First-principles data

ordered In0.25Ga0.75S (space group P3m1, trigonal) by PBE+D3(BJ) → volume 22.5 Å³ per atom
Hg4SSe2Te (space group P3m1) by Stillinger-Weber (force field) → volume 28.6 Å³ per atom
FeGa2Se4 (space group P-42m) by DFT (PBEsol) (remark: not the ground state) → volume 23.3 Å³ per atom
TiNbAl6 (space group Cmmm), -1.5% uniaxial strain along [100] by DFT (PBEsol) → volume 15.4 Å³ per atom
K2PdC2 (space group P-3m1, trigonal) by DFT (r2SCAN) → volume 23.8 Å³ per atom
CsInSe (space group Cmcm, orthorhombic) by MACE-MPA-0 (machine-learned potential) → volume 45.6 Å³ per atom
Si2GeSn (space group P-4m2), -1.5% biaxial strain in the (001) plane by DFT-LDA → volume 23.4 Å³ per atom
MgZn3S2Te2 (space group P3m1, trigonal) by PBE+D3(BJ) → volume 25.1 Å³ per atom
1:2 ordered perovskite Ba3MgNb2O9 by DFT (PBEsol) → volume 13.5 Å³ per atom [experiment: volume = 13.65 Å³/atom (diffraction)]
HfTiC2 (space group Pmmn) by DFT (PBE) → volume 11.4 Å³ per atom
B2 TiRu (space group Pm-3m, cubic) by DFT (r2SCAN) → volume 14.5 Å³ per atom [experiment: volume = 14.47 Å³/atom (diffraction)]
Ge3N4 (space group I-43d, cubic) by DFT (PBEsol) → volume 11.3 Å³ per atom